First-principles data

In the lab, unstrained NbRh3 (Pm-3m) shows a volume of 14.43 Å³/atom (diffraction). r²SCAN+SOC predicts that L12 NbRh3 ((111) biaxial strain, ε = -2%) has a volume per atom of 14.0 Å³ per atom.
PBEsol gives ordered Sn0.75Ge0.25O2 in P-4m2 (at 2.5 gigapascals) a volume per atom of 12.8 Å³ per atom.
vdW-DF-cx gives CdHg2Zn2Se5 in I-4m2 (+2% biaxial strain in the (001) plane) a volume per atom of 26.4 Å³ per atom.
r2SCAN gives lutetium orthoniobate (LuNbO4) in Cmcm a volume per atom of 15.6 Å³ per atom.
vdW-DF2 gives BSbSi2 in I-42d a volume per atom of 20.0 Å³ per atom.
PET-OMat-S (machine-learned potential) gives Cd3Be3S2Se4 in P3m1 a volume per atom of 22.1 Å³ per atom.
MACE-MPA-0 (machine-learned potential) gives In3AlSb4 in Pmm2 a volume per atom of 34.4 Å³ per atom.
As measured, Au2V (Cmcm) has a volume of 15.93 Å³/atom (diffraction). HSE06 gives Au2V in Cmcm a volume per atom of 17.0 Å³ per atom.